Calculated properties

Calculations on an orthorhombic HgCu2GeS2Te2(1 1 0) slab in Fmm2, orthorhombic (5.8 Å film) with SG4 yield a calculated band gap of 0.50 eV. With PBE0, we obtain for InAlAsSb in P3m1 a calculated band gap of 1.32 eV. With MACE-MPA-0 (machine-learned potential), we obtain for Zn replacing Al in beta-TiAl2O5 (1 in 12) a substitution energy of 5.26 eV. With HSE06+D3, we obtain for a sheet of BiSeI in P21/m (1 layer) an electron affinity of 4.39 eV. Experimentally, BiSeI (Pnma) has an electron affinity of 4.1 eV (film, UPS ionisation energy minus the measured optical gap). With PET-OMat-S (machine-learned potential), we obtain for monoclinic AlCs6Sb3 in P21/m, monoclinic a volume of 46.8 Å³ per atom. As measured, it has a volume of 44.02 Å³/atom (diffraction). With SCAN+rVV10, we obtain for the (11-20) surface of Al4PAs3 in P3m1 (4.0 Å film) an ionization energy of 6.01 eV. Calculations on PdFe2Cu2Ni2 in P-1 with HSE06 yield a density of states within about 0.4 eV of the Fermi level of 0.296 states/eV per atom, a spin polarisation near the Fermi level of -28.32 % and a largest spin moment on one atom of 3.350 μB. Calculations on a (110) film of Pd3Te (about 14 Å thick, with Pt for the outermost Pd) with HSEsol (remark: doubtful: the cells may differ in a second way, such as a distortion that only some of them made, so their differences needn't come from the stated change) yield a density of states within about 0.2 eV of the Fermi level of 0.406 states/eV per atom. With r2SCAN, we obtain for Bi replacing Pd in orthorhombic Pd2B in Pnnm, orthorhombic (1 in 16) a lattice constant a of 4.678 Å, a lattice constant b of 5.352 Å, a lattice constant c of 3.195 Å, a mean distance from the doped site to its 3 nearest neighbours of 2.593 Å and a change in volume per atom of 4.950 %. With r²SCAN+rVV10, we obtain for the (010) surface of Ni2AlP in P21/c (8.2 Å film) a density of states within about 0.2 eV of the Fermi level of 0.490 states/eV per atom. Calculations on Nb replacing Sc (13-fold site) in tetragonal Au2CoSc3 in P4/mmm, tetragonal (1 in 12) with AM05 (remark: doubtful) yield a net spin moment of the cell of 0.005 μB. With r²SCAN+D3(BJ), we obtain for an ultrathin sheet of triclinic Re2S3Se in P-1, triclinic (2 layers) a calculated smallest direct gap of 1.290 eV. With rVV10, we obtain for hexagonal NiO2 in P63mc, hexagonal (remark: doubtful: it relaxed to a cell whose proportions differ from the given one's by over 8%) an electron effective mass of 0.77 electron masses. Calculations on a trigonal NbHfVC3(11-20) slab in P3m1, trigonal (9.4 Å film) with HSE12s yield a density of states within about 0.2 eV of the Fermi level of 0.328 states/eV per atom. With HISS, we obtain for Fe replacing Co (site 1 of 3) in monoclinic Co4IrRu2Ti in C2/m, monoclinic (1 in 16) a spin polarisation near the Fermi level of 15.66 % and a largest spin moment on one atom of 3.095 μB. Calculations on a neutral Zn antisite on the In site in tetragonal In2ZnY in P4/mmm, tetragonal (32-atom cell) with r2SCAN yield a mean outward shift of the defect site's first shell of neighbours of -0.057 Å and a largest shift of a host atom of 0.095 Å.